r2SCAN meta-GGA run on WCo in Pmma finished: lowest ω_opt(Γ) (< 0 if imaginary) = 64.27 cm^-1
HSE06 hybrid DFT run on MgZrCu4 in F-43m finished: ΔEf = -0.12 eV/atom
vdW-DF2 run on NaGaO2 in R3m finished: calculated bandgap energy = 2.37 eV
GGA-PBEsol run on intermetallic Ca₂Cu₂In in Immm, using the Ba₂Cu₂In cell parameters (remark: without LO-TO splitting) finished: maximum zone-center phonon frequency (no LO-TO splitting) = 148 cm^-1
HSEsol run on monoclinic MgWO₄, +3.38% [100]/[010] shear strain finished: calculated bandgap energy = 4.80 eV [experiment: unstrained MgWO4 (wolframite, monoclinic, P2/c): band gap 4.06 eV]
WC run on WSi (tungsten silicide) in P2₁3 finished: DOS near EF (about ±0.2 eV) = 0.573 states/eV per atom
GGA-PBEsol run on intermetallic RuSn₂ in I4/mcm, +1.6% isotropic strain within the (100) plane finished: V/N = 19.6 Å3/atom [experiment: unstrained RuSn2 (I4/mcm): volume 19.37 Å³/atom (diffraction)]
GFN1-xTB (tight binding) run on Al₈P₄As₃Sb in P3m1 (remark: without LO-TO splitting) finished: maximum zone-center phonon frequency (no LO-TO splitting) = 464 cm^-1